Calculated properties

compound	symmetry	system	theory	remark	result	measured
orthorhombic BaSr3Hf2O7S	Cmmm, no. 65	-	r2SCAN	-	compression modulus 112 GPa	-
rhombohedral Be13C5N2	R3m, no. 160	-	r2SCAN	-	theoretical band gap 0.88 eV	-
rhombohedral thallium protactinium oxide (TlPa3O8)	R-3m, no. 166	-	PBEsol	-	compression modulus 113 GPa	-
WS2	P-62c	-	HSE06+D3	-	Raman scattering efficiency of the strongest peak above 50 cm⁻¹ (HSE06) 1358.9 10⁻⁹ per cm and steradian; total Raman scattering efficiency above 50 cm⁻¹ (HSE06, LO modes excluded) 3302.5 10⁻⁹ per cm and steradian; fraction of the total integrated Raman intensity in the strongest peak (HSE06) 41 %; maximum phonon frequency ω_max at Γ (HSE06, no NAC) 472 cm⁻¹	WS2 (P63/mmc): highest zone-centre phonon 438.3 cm⁻¹ (powder, 300 K, infrared reflectance)
tetragonal BaSr2GeO5(211) slab	I4/mcm, no. 140	-	r2SCAN	perhaps lowered by a distortion	E_surf 1.08 J/m²	-
MoBS3	P-3m1	-	r2SCAN+rVV10	-	theoretical band gap 1.10 eV	-
α-MoTe2	-	-	vdW-DF-cx	-	formation energy -0.27 eV atom⁻¹	MoTe2 (P21/m): formation enthalpy -84 kJ/mol (powder, 298.15 K, quoted from O'Hare and Hope)
orthorhombic AgCu2TaTe2Se2	Cmm2, no. 35	H_i defect	the study of a defect in HSE06 (with r2SCAN's lattice and size correction)	-	HSE06 donor ionization energy 1.19 eV; HSE06 acceptor ionisation energy of the defect, measured from the top of the valence band 0.74 eV; HSE06 trap depth of the deepest defect level, relative to the nearest band edge 0.74 eV; formation energy of interstitial H⁺ at the valence band maximum (HSE06, relative to H2 gas) 1.53 eV	-
inverse spinel NiAl2O4	Imma, no. 74	-	r2SCAN+U	-	compression modulus 208 GPa	-
K2NaInSb2	Ibam	-	r2SCAN+rVV10	-	formation energy -0.61 eV atom⁻¹	-
Y2CuSi	R3m	-	r2SCAN+rVV10	-	average formation energy E_f for a vacancy set 2.28 eV	-
monoclinic Mn-Pt compound MnPt4	P2/m, no. 10	-	r2SCAN	-	formation energy -0.37 eV atom⁻¹	-
Cs3AsSe3	P213	-	r2SCAN+rVV10	-	total magnetic moment per atom 0.00 Bohr magnetons per atom	-
monoclinic potassium aluminum telluride (KAlTe2)	C2/c, no. 15	(001) face, against: water	r2SCAN+rVV10	-	semilocal IP 4.99 eV; semilocal electron affinity χ = E_vac − EC 2.50 eV	-
tetragonal Ta-Co-Pd compound Ta3Co2Pd2(001) slab	I4/mmm, no. 139	-	r2SCAN	-	E_vac − EF 4.88 eV	-
cubic platinum antimonide (Pt7Sb)	Fm-3m, no. 225	-	r2SCAN+rVV10	-	total magnetic moment per atom 0.00 Bohr magnetons per atom	-